DFT results

## BeAl2C2 [I-42d]
DFT (r2SCAN) results
average volume per atom: 10.0 Å³ per atom

## Rb3LuF6 [Fm-3m]
DFT (r2SCAN) results
mass density: 4.25 g/cm3
cohesive energy per atom: 4.68 eV atom⁻¹

## Mn2FeCl6 [P21212]
r2SCAN+U results
formation energy from the elements: -1.47 eV atom⁻¹

## monoclinic lithium manganese dioxide [P21/c, No. 14]
hybrid DFT (HSE06) results
bandgap calculated with the HSE06 hybrid functional: 3.04 eV

## rhombohedral Hf3Zr intermetallic [R3m, No. 160]
DFT (r2SCAN) results
average volume per atom: 22.7 Å³ per atom

## orthorhombic MnNi intermetallic [Pnma, No. 62]
DFT (r2SCAN) results
calculated electronic band gap: 0.00 eV
measured: MnNi (L1_0, P4/mmm): band gap = 0 eV (a metal, no gap)

## Y2ScP3 [P-3m1]
DFT-PBE results
mass density: 4.08 g/cm3
energy above the convex hull of competing phases: 16 meV/atom
cohesive energy per atom: 5.43 eV atom⁻¹
Fermi-level density of states: 0.11 per eV per atom

## rhombohedral germanium(II) sulfide [R3m, No. 160]
hybrid DFT (HSE06) results
calculated lowest direct bandgap: 0.74 eV
measured: GeS (Pnma): smallest direct gap = 1.59 eV (single crystal, 295 K, photoreflectance)